DFT results

| Compound | Space group | Case | expt. | Theory | Remark | Result |
|---|---|---|---|---|---|---|
| HfZrGe2O8 | I-4, tetragonal | - | - | revPBE | - | mean electron effective mass 0.74 m_e |
| Hf4CN3 | Pm-3m, cubic | - | - | MS2 | doubtful | energy of mixing from HfC and HfN in the Fm-3m structure -45.33 meV/atom |
| KNa2BN2 | I4/mmm | Pb substituting for Na, 1 in 10 | - | r2SCAN meta-GGA | - | substitution energy 3.1 eV |
| alpha-quartz GeO2 | - | - | volume = 13.53 Å³/atom (diffraction) | DFT (PBE) | - | volume 14 Å³/atom |
| Ti2SiGe | Pmmm | - | - | DFT (PBEsol) | - | lattice constant a 3.635 Å; lattice constant b 3.761 Å; lattice constant c 4.349 Å; density 5.487 g/cm³; mean distance to the nearest neighbour 2.615 Å; mean distance from Ti to its 12 nearest neighbours 2.775 Å |
| ordered GaTe0.5Se0.5 | P3m1, trigonal | neutral gallium interstitial, 48-atom cell | - | PBE+D3(BJ) | - | largest shift of a host atom 0.229 Å |
| Zr4CAs4 | I4/mmm, tetragonal | - | - | PET-OMat-S (machine-learned potential) | - | volume 27 Å³/atom |
| Hf3NiSi4 | Pm, monoclinic | - | - | r2SCAN meta-GGA | - | formation energy -0.6 eV/atom |
| Pt2Mo-type VNi2 | Immm | (001) surface, 7.5 Å film | - | PW91 | - | density of states within about 0.2 eV of the Fermi level 1.415 states/eV per atom |
| Al5GaAs4Sb2 | Cm, monoclinic | - | - | PET-OMat-S (machine-learned potential) | - | longitudinal speed of sound in a polycrystal 5.130 km/s; transverse speed of sound in a polycrystal 2.960 km/s; elastic Debye temperature 331.9 K |
| GaSc5N6 | Pm, monoclinic | neutral vacant nitrogen site (site 5 of 6), 24-atom cell, from the pure elements | - | PET-OMat-S (machine-learned potential) | - | formation energy 2.4 eV |
| Y2SiGeO7 | Cm, monoclinic | - | - | DFT (PBEsol) | - | formation energy -3.0 eV/atom |
| BiSbSe3 | Pnma, orthorhombic | (1 0 0) facet, 11.6 Å film | - | HSE06 hybrid DFT | - | ionization energy 5.7 eV |
| ordered Sn0.25Si0.75 | P3m1, trigonal | - | - | PW91 | - | density of states within about 0.4 eV of the Fermi level 0.080 states/eV per atom |
| NiSi2 | Fm-3m, cubic | (1 1 1) facet, 15.6 Å film | - | DFT (PBE) | - | surface energy 1.0 J/m2 |
| SnO | Pnma | sheet, 4 layers | - | rVV10 | - | mean distance to the nearest neighbour 2.163 Å; height between the outermost atoms 20.43 Å; mean spacing of the layers 5.915 Å |
| IrAgSi2 | Pmn2_1, orthorhombic | (1 0 0) facet, 7.1 Å film | - | DFT (PBEsol) | - | density of states within about 0.2 eV of the Fermi level 0.271 states/eV per atom |
| CoAg2Al3 | P3m1, trigonal | cadmium at the aluminum position (site 3 of 3), 1 in 12 | - | DFT (PBE) | - | density of states within about 0.4 eV of the Fermi level 0.468 states/eV per atom; spin polarisation near the Fermi level -19.41 %; net spin moment of the cell 2.845 μB; largest spin moment on one atom 0.732 μB |
| MgAl2 | I4/mmm, tetragonal | neutral antisite aluminum on the magnesium sublattice, 27-atom cell | - | RPBE | - | density of states within about 0.4 eV of the Fermi level 0.420 states/eV per atom |
| Cd2SbPS6 | Cm, monoclinic | 2D slab, 2 layers | - | PBE+D3(BJ) | doubtful | electron affinity 4.7 eV |
| PbSnO2 | P4/nmm, tetragonal | 2D slab, 1 layer | - | PBE+D3(BJ) | doubtful | ionization energy 4.3 eV |
| Cs2SeBr6 | Fm-3m, cubic | (1 1 1) facet, 12.3 Å film | - | DFT (PBEsol) | - | electron affinity 4.2 eV |
| HfTaSe4 | - | chlorine at the selenium position (next to 1 Hf and 2 Ta) in a sheet, under -3% of biaxial strain in its plane, 12.5% Cl | - | DFT (PBEsol) | doubtful | work function 5.0 eV |
| FeB-type HfSi | - | - | - | DFT (PBE) | - | density of states within about 0.2 eV of the Fermi level 0.220 states/eV per atom |